First-principles data

formula & symmetry & system & method & result & observed \\
\hline
Sr$_{2}$BiNbO$_{6}$ & #123 & - & DFT-PBEsol & unit-cell parameter a 4.229 angstrom; lattice parameter c 8.413 angstrom; density ρ 6.325 g cm⁻³; average nearest-neighbor distance ⟨d$_{NN}$⟩ 2.222 angstrom & - \\
InGa3Sb4 & R3m & - & DFT (LDA) & unit-cell parameter a 4.350 angstrom; lattice parameter c 42.66 angstrom; density ρ 5.780 g cm⁻³; average nearest-neighbor distance ⟨d$_{NN}$⟩ 2.637 angstrom & - \\
Sb3AsSe3 & R3m & - & PBE+D3(BJ) & unit-cell parameter a 10.29 angstrom; lattice parameter c 6.548 angstrom; density ρ 5.614 g cm⁻³; average nearest-neighbor distance ⟨d$_{NN}$⟩ 2.487 angstrom; minimum first-shell coordination distance d$_{min}$ of Se 2.408 angstrom; longest Se–neighbour distance in the first coordination sphere 2.592 angstrom & - \\
SbSeI & #62 & -1.2% (100) biaxial strain & PBE+D3(BJ) & unit-cell parameter a 8.701 angstrom; b-axis length 4.058 angstrom; lattice parameter c 10.28 angstrom; density ρ 5.997 g cm⁻³; average nearest-neighbor distance ⟨d$_{NN}$⟩ 2.817 angstrom; minimum first-shell coordination distance d$_{min}$ of Sb 2.654 angstrom & SbSeI (Pnma): a = 8.708, b = 4.131, c = 10.422 Å (on the paper's own axes); unstrained SbSeI (Pnma): density 5.8 g/cm³ (single crystal) \\
SnSiWO$_{6}$ & #146 & - & DFT-PBE & unit-cell parameter a 5.479 angstrom; lattice parameter c 13.85 angstrom; density ρ 5.903 g cm⁻³; average nearest-neighbor distance ⟨d$_{NN}$⟩ 1.857 angstrom; minimum first-shell coordination distance d$_{min}$ of O 1.803 angstrom; longest O–neighbour distance in the first coordination sphere 1.871 angstrom & - \\
MoAl$_{5}$ & #167 & - & DFT-PBEsol & unit-cell parameter a 4.917 angstrom; lattice parameter c 26.19 angstrom; density ρ 4.195 g cm⁻³; average nearest-neighbor distance ⟨d$_{NN}$⟩ 2.713 angstrom & a = 4.951, c = 26.23 Å (diffraction); MoAl5 (phase not stated): density 3.981 g/cm³ (X-ray) \\
NdCoAs & #62 & - & DFT-PBE & unit-cell parameter a 7.111 angstrom; b-axis length 4.255 angstrom; lattice parameter c 7.477 angstrom & - \\
D022 TiAl$_{3}$ & #139 & - & DFT-PBE & unit-cell parameter a 3.846 angstrom; lattice parameter c 8.613 angstrom; density ρ 3.358 g cm⁻³; average nearest-neighbor distance ⟨d$_{NN}$⟩ 2.719 angstrom; minimum first-shell coordination distance d$_{min}$ of Al 2.719 angstrom; longest Al–neighbour distance in the first coordination sphere 2.887 angstrom & a = 3.84, c = 8.596 Å (tI8), density 3.4 g/cm³ \\
AgCuS & #63 & -1.5% (001) biaxial strain & DFT-PBE & unit-cell parameter a 3.914 angstrom; b-axis length 6.735 angstrom; lattice parameter c 8.580 angstrom; density ρ 5.976 g cm⁻³; average nearest-neighbor distance ⟨d$_{NN}$⟩ 2.310 angstrom; minimum first-shell coordination distance d$_{min}$ of Cu 2.242 angstrom & AgCuS (Cmcm): a = 4.06, b = 6.66, c = 7.99 Å (diffraction, on the paper's own axes); unstrained AgCuS (stromeyerite, Cmcm): density 6.26 g/cm³ \\
Pt7Si4 & Imm2 & at 4 GPa & DFT-PBEsol & unit-cell parameter a 3.721 angstrom; b-axis length 11.90 angstrom; lattice parameter c 7.094 angstrom; density ρ 15.62 g cm⁻³; average nearest-neighbor distance ⟨d$_{NN}$⟩ 2.413 angstrom; minimum first-shell coordination distance d$_{min}$ of Si 2.348 angstrom & - \\
TaNb$_{2}$N$_{3}$ & #164 & - & DFT (r2SCAN) & unit-cell parameter a 3.123 angstrom; lattice parameter c 7.622 angstrom; density ρ 10.55 g cm⁻³; average nearest-neighbor distance ⟨d$_{NN}$⟩ 2.194 angstrom; minimum first-shell coordination distance d$_{min}$ of Nb 2.214 angstrom; longest Nb–neighbour distance in the first coordination sphere 2.228 angstrom & - \\
ordered CoGe$_{0.25}$Si$_{0.75}$ & #146 & - & DFT-PBEsol & unit-cell parameter a 6.256 angstrom; lattice parameter c 7.712 angstrom; density ρ 7.483 g cm⁻³; average nearest-neighbor distance ⟨d$_{NN}$⟩ 2.313 angstrom; minimum first-shell coordination distance d$_{min}$ of Ge 2.347 angstrom; longest Ge–neighbour distance in the first coordination sphere 2.756 angstrom & - \\
ordered PbS$_{0.2}$Te$_{0.8}$ & #139 & under an applied pressure of 1 GPa & DFT-PBE & unit-cell parameter a 4.547 angstrom; lattice parameter c 32.01 angstrom; density ρ 7.922 g cm⁻³; average nearest-neighbor distance ⟨d$_{NN}$⟩ 3.133 angstrom; minimum first-shell coordination distance d$_{min}$ of S 2.962 angstrom; longest S–neighbour distance in the first coordination sphere 3.215 angstrom & - \\
HfNF & #2 & +2% (001) biaxial strain & DFT-PBE & unit-cell parameter a 5.685 angstrom; b-axis length 5.725 angstrom; lattice parameter c 5.739 angstrom; density ρ 8.293 g cm⁻³; average nearest-neighbor distance ⟨d$_{NN}$⟩ 2.080 angstrom; minimum first-shell coordination distance d$_{min}$ of F 2.107 angstrom & - \\
ordered MoSe$_{0.5}$Te$_{1.5}$ & #156 & +1% (0001) biaxial strain & rev-vdW-DF2 & unit-cell parameter a 3.514 angstrom; lattice parameter c 13.82 angstrom; density ρ 7.344 g cm⁻³; average nearest-neighbor distance ⟨d$_{NN}$⟩ 2.676 angstrom; minimum first-shell coordination distance d$_{min}$ of Te 2.724 angstrom; longest Te–neighbour distance in the first coordination sphere 2.736 angstrom & - \\
WMoS$_{3}$Te & #156 & - & PBE+D3(BJ) & unit-cell parameter a 3.232 angstrom; lattice parameter c 12.45 angstrom; density ρ 7.423 g cm⁻³; average nearest-neighbor distance ⟨d$_{NN}$⟩ 2.462 angstrom & - \\
SnPbO$_{2}$ & #99 & -3% (001) biaxial strain & PBE+D3(BJ) & unit-cell parameter a 3.801 angstrom; lattice parameter c 5.018 angstrom; density ρ 8.196 g cm⁻³; average nearest-neighbor distance ⟨d$_{NN}$⟩ 2.226 angstrom; minimum first-shell coordination distance d$_{min}$ of Sn 2.188 angstrom; longest Sn–neighbour distance in the first coordination sphere 2.188 angstrom & - \\
ordered Zr$_{0.5}$Ti$_{0.5}$O$_{2}$ & #115 & - & DFT-PBEsol & unit-cell parameter a 3.478 angstrom; lattice parameter c 5.138 angstrom; density ρ 5.427 g cm⁻³; average nearest-neighbor distance ⟨d$_{NN}$⟩ 1.982 angstrom & Zr0.5Ti0.5O2 (orthorhombic, Pbcn): density 5.15 g/cm³ (theoretical density from unit cell) \\
KLiNb$_{2}$O$_{6}$ & #146 & -2% (0001) biaxial strain & DFT-PBE & unit-cell parameter a 5.250 angstrom; lattice parameter c 19.09 angstrom; density ρ 3.585 g cm⁻³; average nearest-neighbor distance ⟨d$_{NN}$⟩ 1.977 angstrom; minimum first-shell coordination distance d$_{min}$ of K 2.701 angstrom; longest K–neighbour distance in the first coordination sphere 2.842 angstrom & - \\
MgZn2O3 & P3m1 & +1.2% biaxial strain in the (0001) plane & DFT-PBEsol & unit-cell parameter a 3.294 angstrom; lattice parameter c 15.31 angstrom; density ρ 4.689 g cm⁻³; average nearest-neighbor distance ⟨d$_{NN}$⟩ 1.982 angstrom; minimum first-shell coordination distance d$_{min}$ of O 1.971 angstrom; longest O–neighbour distance in the first coordination sphere 1.998 angstrom & - \\
HfGe$_{3}$O$_{8}$ & #115 & under an applied pressure of 12 GPa & DFT-PBE & unit-cell parameter a 3.735 angstrom; lattice parameter c 9.488 angstrom; density ρ 6.579 g cm⁻³; average nearest-neighbor distance ⟨d$_{NN}$⟩ 1.886 angstrom; mean bond length between the Ge site and its 6 nearest neighbours 1.892 angstrom & - \\
W2MoVS8 & Pmm2 & -3% biaxial strain in the (010) plane & PBE+D3(BJ) & unit-cell parameter a 3.057 angstrom; b-axis length 12.03 angstrom; lattice parameter c 5.299 angstrom; density ρ 6.571 g cm⁻³; average nearest-neighbor distance ⟨d$_{NN}$⟩ 2.362 angstrom; minimum first-shell coordination distance d$_{min}$ of V 2.326 angstrom & - \\
Nb3ZrO8 & I-42m & -0.75% biaxial strain in the (110) plane & DFT-PBEsol & unit-cell parameter a 5.020 angstrom; lattice parameter c 10.04 angstrom; density ρ 6.537 g cm⁻³; average nearest-neighbor distance ⟨d$_{NN}$⟩ 2.013 angstrom; minimum first-shell coordination distance d$_{min}$ of Nb 1.941 angstrom; longest Nb–neighbour distance in the first coordination sphere 2.067 angstrom & - \\
KAgIn2Se4 & I-4 & at 2 GPa & DFT-PBE & unit-cell parameter a 7.112 angstrom; lattice parameter c 8.974 angstrom; density ρ 5.067 g cm⁻³; average nearest-neighbor distance ⟨d$_{NN}$⟩ 2.679 angstrom; minimum first-shell coordination distance d$_{min}$ of K 3.169 angstrom; longest K–neighbour distance in the first coordination sphere 3.169 angstrom & - \\
K$_{4}$ZnPAs & #160 & - & DFT-PBE & unit-cell parameter a 5.732 angstrom; lattice parameter c 26.72 angstrom; density ρ 2.147 g cm⁻³; average nearest-neighbor distance ⟨d$_{NN}$⟩ 2.888 angstrom & - \\
tetragonal PbTiO3 & P4mm & +1.6% biaxial strain in the (001) plane & DFT-PBEsol & unit-cell parameter a 3.937 angstrom; lattice parameter c 4.048 angstrom; density ρ 8.022 g cm⁻³; average nearest-neighbor distance ⟨d$_{NN}$⟩ 2.016 angstrom; minimum first-shell coordination distance d$_{min}$ of Pb 2.530 angstrom; longest Pb–neighbour distance in the first coordination sphere 2.812 angstrom & unstrained PbTiO3 (P4mm): density 7.94 g/cm³; unstrained PbTiO3 (tetragonal perovskite, P4mm): a = 3.902, c = 4.143 Å \\
HfNbTi$_{2}$Si$_{4}$ & #47 & under an applied pressure of 10 GPa & DFT (r2SCAN) & unit-cell parameter a 3.581 angstrom; b-axis length 4.328 angstrom; lattice parameter c 7.509 angstrom; density ρ 6.842 g cm⁻³; average nearest-neighbor distance ⟨d$_{NN}$⟩ 2.567 angstrom; minimum first-shell coordination distance d$_{min}$ of Si 2.533 angstrom & - \\
HfZr$_{2}$Cr & #47 & -2% (010) biaxial strain & DFT-PBEsol & unit-cell parameter a 3.232 angstrom; b-axis length 4.883 angstrom; lattice parameter c 4.780 angstrom; density ρ 9.090 g cm⁻³; average nearest-neighbor distance ⟨d$_{NN}$⟩ 2.885 angstrom; minimum first-shell coordination distance d$_{min}$ of Cr 2.885 angstrom & - \\
CaPbPt$_{3}$O$_{8}$ & #160 & - & DFT (LDA) & unit-cell parameter a 6.250 angstrom; lattice parameter c 15.53 angstrom; density ρ 9.110 g cm⁻³; average nearest-neighbor distance ⟨d$_{NN}$⟩ 2.061 angstrom; minimum first-shell coordination distance d$_{min}$ of Pt 2.009 angstrom; longest Pt–neighbour distance in the first coordination sphere 2.027 angstrom & - \\
CoAgCu & #44 & under an applied pressure of 3 GPa & DFT-PBEsol & unit-cell parameter a 2.613 angstrom; b-axis length 3.568 angstrom; lattice parameter c 8.160 angstrom; density ρ 10.06 g cm⁻³; average nearest-neighbor distance ⟨d$_{NN}$⟩ 2.546 angstrom; minimum first-shell coordination distance d$_{min}$ of Ag 2.613 angstrom & - \\
Sr$_{2}$Pt$_{2}$Cd & #71 & - & DFT (r2SCAN) & unit-cell parameter a 4.547 angstrom; b-axis length 5.995 angstrom; lattice parameter c 9.168 angstrom; density ρ 9.007 g cm⁻³; average nearest-neighbor distance ⟨d$_{NN}$⟩ 2.925 angstrom; minimum first-shell coordination distance d$_{min}$ of Pt 2.711 angstrom & a = 4.56, b = 5.935, c = 9.187 Å (293 K, diffraction, on the paper's own axes) \\
GeSi$_{2}$C$_{2}$Sn & #44 & under an applied pressure of 6 GPa & DFT (r2SCAN) & unit-cell parameter a 3.163 angstrom; b-axis length 3.514 angstrom; lattice parameter c 15.59 angstrom; density ρ 5.205 g cm⁻³; average nearest-neighbor distance ⟨d$_{NN}$⟩ 1.996 angstrom; minimum first-shell coordination distance d$_{min}$ of C 1.880 angstrom & - \\